- platinum germanide PtGe2 (Pnnm, #58): r2SCAN volume 17.7 A^3/atom [measured: volume = 17.39 Å³/atom (diffraction)]
- Y-Ir-Ga compound Y3Ir2Ga (P4/mmm, #123): r2SCAN volume 20.9 A^3/atom
- Ag-Au-In compound Ag4Au4In (I4/mmm, #139): r2SCAN volume 17.8 A^3/atom
- C15H12N4 (P-1, #2): r2SCAN+rVV10 volume 9.6 A^3/atom
- Th-Sc-Ni compound Th2ScNi2 (P4/mbm, #127): r2SCAN volume 21.5 A^3/atom
- lanthanum palladium germanide La6PdGe2 (P-62m, #189): r2SCAN volume 29.4 A^3/atom
- lithium yttrium niobium oxide LiY2NbO6 (P21/c, #14): r2SCAN volume 11.8 A^3/atom
- Sn5Ge3Br16 (Cm, #8): r2SCAN+rVV10 volume 33.6 A^3/atom
- palladium gold selenide PdAuSe4 (P2/m, #10): r2SCAN volume 22.7 A^3/atom
- Sr3WN3 (P63/m): r2SCAN volume 20.8 A^3/atom
- francium lithium vanadium sulfide Fr2LiVS4 (Fddd, #70): r2SCAN+rVV10 volume 31.3 A^3/atom
- K3Bi3US8 (R-3m): r2SCAN+rVV10 volume 28.4 A^3/atom